First-principles data

When cubic SnSi7 [P-43m, No. 215] is calculated with GFN1-xTB (tight binding), the volume is 23 Å³ per atom.
When monoclinic IrNi7Si8 [Cm, No. 8] (pressurized to 2 GPa) is calculated with PET-OMat-S (machine-learned potential), the volume is 12 Å³ per atom.
When tetragonal Cd2HgS3 [I-4m2, No. 119] (under biaxial strain of -1% in the (001) plane) is calculated with PET-OMat-S+D3(BJ) (machine-learned potential), the volume is 25 Å³ per atom.
We ran PET-OMat-S (machine-learned potential) on tetragonal Ba3HfTi2O9 [P4/mmm, No. 123] (pressurized to 3 GPa) and found that its volume is 13 Å³ per atom.
We ran DFT-LDA on InP [P4/nmm] and found that its volume is 21 Å³ per atom. Measurements on InP (F-43m) find a volume of 25.27 Å³/atom (diffraction).
When trigonal YLuO3 [P3m1, No. 156] (under biaxial strain of -3% in the (0001) plane) is calculated with CHGNet 0.3.0 (machine-learned potential), the volume is 13 Å³ per atom.
When BaPbZrSnO6 [F-43m] is calculated with DFT (PBE), the volume is 15 Å³ per atom.
When NaCl-type zinc sulfide is calculated with PET-MAD-S 1.6+D3(BJ) (machine-learned potential), the volume is 16 Å³ per atom. Measurements on ZnS (16-layer polytype, P63mc) find a volume of 19.78 Å³/atom (diffraction).